crystal  space group  system  method  result  measured
orthorhombic GaNi2Sb  Pmn2_1  under uniaxial strain of +1.2% in the [001] direction  PBEsol  density of states N(E) averaged over approximately E_F ± 0.2 eV 0.322 states/eV per atom; energy difference ΔE with respect to the unstrained lattice 0.422 meV per atom; uniaxial stress (tension positive) 0.943 GPa  -
14H-silicon carbide  P3m1  +1.6% (0001) biaxial strain  Tersoff (force field)  volume 10.4 Å³ per atom  unstrained SiC (P3m1): volume = 10.35 Å³/atom (diffraction)
rhombohedral FeNi  R-3m  under uniaxial strain of -0.5% in the [0001] direction  PBEsol  density of states N(E) averaged over approximately E_F ± 0.2 eV 0.898 states/eV per atom; mean magnitude of the group velocity on the Fermi surface 3.516 10⁵ m/s; spin polarisation near the Fermi level -48.39 %; highest spin moment of any atom 2.428 Bohr magnetons; energy difference ΔE with respect to the unstrained lattice 0.399 meV per atom; uniaxial stress (tension positive) -1.895 GPa  unstrained Fe0.5Ni0.5 (alloy, Fm-3m): ordered moment = 2.6 μB (for Fe, neutron diffraction and magnetometry)
tetragonal CdPbF4  P4/mmm  ε = +3% along [110], all other strain components zero  SevenNet-l3i5 (machine-learned potential)  energy difference ΔE with respect to the unstrained lattice 5.444 meV per atom; uniaxial stress (tension positive) 3.668 GPa  -